| formula | symmetry | system | functional | result | observed |
|---|---|---|---|---|---|
| microporous AlPO4 (IZA code ATO) at 320 K under a pressure of 3.5 bar | - | pure CF4 gas | VASP (rev-vdW-DF2) | isosteric heat qst 33.5 kJ mol⁻¹ | - |
| KTbS2 | R-3m | - | r2SCAN | area-averaged γ of the equilibrium crystal shape (ECS) 0.46 J/m²; percentage area of the main crystallographic form in the equilibrium habit 87 %; particle flatness (Wulff model) 1.01; elongation of the Wulff shape 1; equilibrium crystal shape (ECS) sphericity Ψ 0.83; ΔEf (5 nm particle) -2.081 eV atom⁻¹ | - |
| NiSrSi2 | Cmcm, no. 63 | - | r2SCAN | ΔEf -0.5 eV atom⁻¹ | - |
| TiCaBr6 | P312, no. 149 | - | HSE06 | calculated E_gap 2.6 eV | - |
| YO(OH) | P21/m | - | r2SCAN | optical dielectric constant calculated with r2SCAN 3.50 | - |
| AlSrSiN3 | Cc, no. 9 | - | r2SCAN | V/N 12 Å³/atom | - |
| TlSe-type thallium indium disulfide | - | - | HSE06 | calculated minimum direct band gap 1.40 eV | TlInS2 (monoclinic layered, C2/c): smallest direct gap = 2.28 eV (300 K, optical measurements) |
| Y2RbF7 | Cmmm, no. 65 | - | an estimate of Eu²⁺'s light (r²SCAN+U ΔSCF and a learned potential's force constants, scaled to measurement) | Eu²⁺ 5d-4f PL energy (est.) 2.96 eV | - |